At the PBE+D3(BJ) level, B1 BaS ((001) plane strained biaxially by +1.6%) shows an elastic strain energy of 5.679 meV/atom and a mean biaxial stress (tension positive) of 1.670 GPa. At the GLLB-SC level, CdS (P6_3mc) shows a hole effective mass (harmonic mean over directions) of 0.413 m0. In experiments on CdS (phase not stated), the hole mass is 0.8 m_e (weighted average). According to PET-OMAD-S (machine-learned potential), Li2AuSn (F-43m) has a heat of formation of -0.6 eV per atom. According to LDA, ScAuGe (F-43m) (using the ScAuSn cell parameters) has a theoretical lowest direct bandgap of 0.258 eV. According to r2SCAN+D4, B1 RbF has a theoretical electronic band gap of 6.4 eV. Experimentally, RbF (Fm-3m) has a band gap of 10.0 eV (approximate value). At the LDA level, MgTiB4 (Pmmm) shows a transverse acoustic velocity v_T in polycrystalline form of 7.353 km/s and a Debye temperature from elastic constants of 1172 K. According to PBEsol, InSe (Fm-3m) (using the InTe cell parameters) has an avg. NN distance r_NN of 3.079 Å and a ⟨d⟩ from the Se site to its 6 NNs of 3.079 Å. At the LDA level, cubic BN shows a theoretical lowest direct bandgap of 8.715 eV. As measured, BN (hexagonal (layered), P63/mmc) has a smallest direct gap of 6.42 eV (film, 300 K, photocurrent excitation spectroscopy). According to MACE-MPA-0 (machine-learned potential), Li2CaPbO4 (I-42m) has a lowest ω_opt(Γ) (< 0 if imaginary) of 150.2 cm-1. At the HSE06@PBE level, MgTe (F-43m) shows a theoretical electronic band gap of 3.2 eV. Measurements on it find a band gap of 3.4 eV (zincblende, direct, low temperature). According to PBEsol, InAlO3 (R3m) ((0001) plane strained biaxially by -2.4%) has a G_Hill of 92.07 GPa, a VRH-averaged elastic modulus E of 242.7 GPa, a C11 of 348.9 GPa, a C12 of 199.9 GPa and a C13 of 138.3 GPa. At the LDA level, CaZn5 (P6/mmm) shows a density of states N(E) averaged over approximately E_F ± 0.2 eV of 0.330 states/eV per atom. According to GFN1-xTB (tight binding), cubic BP (+1.5% axial strain in the [111] direction) has an elastic strain energy of 2.957 meV/atom and a longitudinal stress in uniaxial tension (+) or compression (−) of 5.244 GPa. According to PET-OMat-S+D3(BJ) (machine-learned potential), 2H-SiC ((10-10)-plane biaxial strain: -2.25%, cell clamped out of plane) has a lowest ω_opt(Γ) (< 0 if imaginary) of 245.7 cm-1. At the PBEsol level, scheelite-type BaWO4 (remark: without LO-TO splitting) shows a highest Γ-point phonon frequency of 916 cm-1. In the lab, it shows a highest zone-centre phonon of 926 cm⁻¹ (scheelite, single crystal, 300 K, Raman scattering). At the PBEsol level, NbPt (P6_3/mmc) shows a heat of formation of -0.1 eV per atom. At the PW91 level, GaAs ((001)-plane biaxial strain: -3%, cell clamped out of plane) shows a theoretical lowest direct bandgap of 0.832 eV. In experiments on unstrained GaAs (sphalerite, F-43m), the band gap is 1.42 eV (298 K). According to PBE, delta-Al3Ni2 (external pressure of 6 GPa) has a density of states N(E) averaged over approximately E_F ± 0.2 eV of 0.263 states/eV per atom. According to PBEsol, Ti4CN3 (Pm-3m) has a mass density of 5.406 g/cm3, an avg. NN distance r_NN of 2.112 Å, a length of lattice vector a of 4.225 Å, a C–neighbour distance averaged over the 6 closest atoms of 2.112 Å and a N–neighbour distance averaged over the 6 closest atoms of 2.112 Å. According to r²SCAN, Al (Fm-3m) (-0.8% biaxial strain in the (111) plane) has a density of states N(E) averaged over approximately E_F ± 0.2 eV of 0.355 states/eV per atom, a mean magnitude of the group velocity on the Fermi surface of 15.38 10⁵ m/s, an unscreened plasma energy averaged over polarisation directions of 12.36 eV, a ħω_p,ab of 12.30 eV, a free-carrier plasma energy in the c direction of 12.49 eV and a ⟨ρλ⟩ (orientational average) of 5.328 10⁻¹⁶ Ω m². When unstrained Al (Fm-3m) is measured, the plasma energy is 12.5 eV (Drude fit to optical data), the plasma energy is 12.3 eV (Drude fit to optical data), the plasma energy is 14.8 eV and the product of resistivity and mean free path is 7.6 10⁻¹⁶ Ω m² (single crystal, by Fuchs' model, residual resistivity against thickness). According to PBEsol, FeB-type TiSi has a bulk modulus B_0 of 156 GPa. According to PET-OMAD-S (machine-learned potential), Mg2TiSiO6 (R3) has a G_Hill of 98.27 GPa, a VRH-averaged elastic modulus E of 249.6 GPa, a highest Γ-point phonon frequency of the simulation cell of 717.5 cm-1, an alloy formation enthalpy from the R-3 parent compounds MgTiO3 and MgSiO3 of 28.59 meV/atom, a Hill-averaged Poisson ratio of 0.270 and a longitudinal sound velocity v_l (polycrystalline) of 8.985 km/s. According to PBE, GaAl2N3 (I4/mmm) has a CBM effective mass of 0.46 m0. According to LDA, Cd2ZnTe3 (I-4m2) has a V/N of 31 A^3/atom. At the PBE level, In2BPAs2 (I-4m2) shows a V/N of 23 A^3/atom. At the PBEsol+SOC level, AlBAs2 (P-4m2) (remark: doubtful) shows a CBM effective mass of 0.42 m0. According to MACE-MPA-0 (machine-learned potential), TiAgAl2 (P3m1) has a heat of formation of -0.1 eV per atom. At the PBEsol level, C16 Al2Cu (external pressure of 1.5 GPa) shows a theoretical electronic band gap of 0.0 eV. When Al2Cu (Al2Cu type, I4/mcm) at ambient pressure is measured, the band gap is 0 eV (a metal, no gap). At the PBEsol level, Ir shows a mass density of 22.71 g/cm3, an avg. NN distance r_NN of 2.709 Å, a length of lattice vector a of 3.831 Å and a ⟨d⟩ from the Ir site to its 12 NNs of 2.709 Å. Measurements on it find a density of 22.5 g/cm³ (cubic) and a = 3.839 Å (fcc, synthetic). According to PET-OMAD-S (machine-learned potential), LiAsF6 (R-3) has a lowest ω_opt(Γ) (< 0 if imaginary) of 85.28 cm-1. According to PBEsol, SnCu (P6_3/mmc) (using the AlCu cell parameters) has an avg. NN distance r_NN of 2.568 Å and a ⟨d⟩ from the Sn site to its 12 NNs of 2.658 Å. According to Stillinger-Weber (force field), wurtzite CdTe (external pressure of 1.5 GPa) has a V/N of 33 A^3/atom. When CdTe (F-43m) at ambient pressure is measured, the volume is 34.01 Å³/atom (diffraction).